{"compound": "Tl3Sb2AsTe6", "space_group": "C2/m, monoclinic", "method": "SevenNet-l3i5 (machine-learned potential)", "B0 [GPa]": 28}
{"compound": "In3Se4", "space_group": "Fd-3m, cubic", "method": "rSCAN", "remark": "doubtful: it includes the strain energy of another functional's geometry", "E_form [eV/atom]": -0.6}
{"compound": "cubic Al3Pu", "system": "neutral Al interstitial, 32 atoms per supercell", "method": "r2SCAN meta-GGA", "N(E) within ~0.4 eV of EF [states/eV per atom]": 0.909, "cell spin magnetic moment [Bohr magnetons]": 0.000, "largest atomic spin magnetic moment [Bohr magnetons]": 5.172}
{"compound": "Cu2Y2O5(010) surface", "space_group": "C2/m, monoclinic", "system": "slab thickness = 7.8 Å", "method": "r2SCAN meta-GGA", "conduction band minimum below the vacuum level [eV]": 4.3}
{"compound": "Ni4ScMg3(110) surface", "space_group": "P4/mmm, tetragonal", "system": "slab thickness = 8.7 Å", "method": "GAM", "work function φ [eV]": 3.7}
{"compound": "Bi2Sb4SeTe8", "space_group": "C2/m, monoclinic", "method": "r2SCAN+D3(BJ)", "V/N [Å^3/atom]": 33}
{"compound": "Ti13Ba2O22", "space_group": "Cmce, orthorhombic", "system": "S-for-O substitution (site 5 of 7), site fraction 1/44", "method": "HSE06 hybrid DFT", "remark": "doubtful: the cell isn't fully relaxed", "calculated widest DOS gap near the Fermi level EF [eV]": 0.436, "calculated HOMO-LUMO energy gap ΔEHL [eV]": 0.436}
{"compound": "PtCa2As2", "system": "slab cut parallel to the (001) plane, thickness ≈ 10 Å, indices referred to the ordered cell", "method": "r2SCAN meta-GGA", "work function φ [eV]": 4.3}
{"compound": "Sc2Te3 (scandium(III) telluride)", "space_group": "C2/m, monoclinic", "method": "r2SCAN meta-GGA", "calculated direct gap Eg,dir [eV]": 1.108}
{"compound": "KBiTe2", "space_group": "R-3m", "method": "r2SCAN meta-GGA", "E_form [eV/atom]": -0.7}
{"compound": "TiVC", "space_group": "I41md", "system": "(110) surface, 6.4 Å film", "method": "mBEEF", "remark": "doubtful: it includes the strain energy of another functional's geometry", "surface energy γ [J/m²]": 2.1}
{"compound": "Ga2Cu3Mg", "space_group": "P6_3/mmc, hexagonal", "method": "PET-OMat-S (machine-learned potential)", "remark": "without LO-TO splitting", "highest-frequency Γ mode without LO–TO splitting [cm-1]": 243}
{"compound": "V7ScTa4", "space_group": "C222_1, orthorhombic", "system": "intermediate pair configuration", "method": "r2SCAN meta-GGA", "remark": "doubtful: the cell, or its vacuum, may be too small for this result", "defect–defect interaction energy (negative if attractive) [eV]": -0.522}
{"compound": "Li2AuSn2", "space_group": "I41/amd", "method": "r2SCAN+SOC", "remark": "doubtful: it includes the strain energy of another functional's geometry", "E_form [eV/atom]": -0.5}
{"compound": "Ga4NiCo2Ir(11-20) surface", "space_group": "R-3m, rhombohedral", "system": "slab thickness = 8.2 Å", "method": "HISS", "remark": "doubtful", "work function φ [eV]": 4.7}
{"compound": "Cu4PdSc", "space_group": "F-43m, cubic", "method": "DFT-LDA", "remark": "doubtful: it includes the strain energy of another functional's geometry", "E_form [eV/atom]": -0.3}
{"compound": "AuNbZr2(110) surface", "space_group": "P4/mmm, tetragonal", "system": "slab thickness = 4.8 Å", "method": "r2SCAN meta-GGA", "work function φ [eV]": 4.0}
{"compound": "Fe3Ge", "space_group": "Pm-3m, cubic", "system": "Co-for-Fe substitution, site fraction 1/24", "method": "DFT (PBEsol)", "substitution energy [eV]": 0.0}
{"compound": "Ru2GeSi", "space_group": "Fm-3m", "system": "neutral Ge-on-Ru antisite, 32-atom cell", "method": "HSE06 hybrid DFT", "N(E) within ~0.4 eV of EF [states/eV per atom]": 0.222}
{"compound": "GaGe2Sb(110) surface", "space_group": "I-42d, tetragonal", "system": "slab thickness = 4.2 Å", "method": "r2SCAN meta-GGA", "conduction band minimum below the vacuum level [eV]": 4.7}
{"compound": "AgKSe", "space_group": "P4/nmm, tetragonal", "method": "DFT (PBEsol)", "lattice constant a [Å]": 4.441, "unit cell dimension c [Å]": 7.645, "density [g/cm³]": 4.977, "average nearest-neighbour interatomic distance [Å]": 2.932, "average nearest-neighbor distance around Ag (CN = 4) [Å]": 2.758, "observed": "a = 4.52, c = 7.59 Å, density 4.84 g/cm³ (PbFCl type, X-ray density, X-ray diffraction)"}
{"compound": "PdAu2Al6", "space_group": "Immm", "system": "(100) surface, 8.5 Å film", "method": "HSE06 hybrid DFT", "calculated E_gap [eV]": 0.0}
{"compound": "MgSc2Mn", "space_group": "P4/mmm", "system": "(110) surface, 4.5 Å film", "method": "DFT (PBEsol)", "surface energy γ [J/m²]": 1.2}
{"compound": "Ta2Zr13Hf9N24", "space_group": "P3, trigonal", "system": "large pair separation", "method": "DFT (PBEsol)", "remark": "doubtful: the reference from which the result counts may be unsound", "defect–defect interaction energy (negative if attractive) [eV]": -0.023}
{"compound": "ZnSeO3 (zinc selenite)", "space_group": "Pnma, orthorhombic", "system": "P-for-O substitution (1-fold site), 8.33% P substitution", "method": "r2SCAN meta-GGA", "calculated widest DOS gap near the Fermi level EF [eV]": 1.032, "calculated HOMO-LUMO energy gap ΔEHL [eV]": 1.032}
{"compound": "Al5Ni4Ru(100) surface", "space_group": "C2/m, monoclinic", "system": "slab thickness = 17.8 Å", "method": "r2SCAN meta-GGA", "N(E) within ~0.2 eV of EF [states/eV per atom]": 0.414}
{"compound": "CuUBa2O6", "space_group": "I4/m, tetragonal", "method": "HISS", "calculated E_gap [eV]": 4.0}
{"compound": "OsLaRb2O6(110) surface", "space_group": "Fm-3m, cubic", "system": "slab thickness = 12.1 Å", "method": "optB88-vdW", "N(E) within ~0.2 eV of EF [states/eV per atom]": 0.504}
{"compound": "Zr4TiNbN6", "space_group": "P3m1", "method": "BEEF-vdW", "N(E) within ~0.4 eV of EF [states/eV per atom]": 0.393}
{"compound": "Pd5Ti2", "space_group": "P-1, triclinic", "system": "neutral vacant Pd site (next to 9 Pd and 3 Ti), 28-atom simulation cell, Pd-rich chemical potentials", "method": "HSE06 hybrid DFT", "remark": "doubtful: it includes the strain energy of another functional's geometry", "E_form [eV]": 1.9}
{"compound": "Zn2Pd6B(111) surface", "space_group": "Fm-3m, cubic", "system": "slab thickness = 18.3 Å", "method": "BEEF-vdW", "remark": "doubtful: it includes the strain energy of another functional's geometry", "surface energy γ [J/m²]": 1.2}
{"compound": "Ga5FeRu4(101) surface", "space_group": "P4/mmm, tetragonal", "system": "slab thickness = 11.7 Å", "method": "r2SCAN meta-GGA", "remark": "doubtful: it includes the strain energy of another functional's geometry", "surface energy γ [J/m²]": 2.3}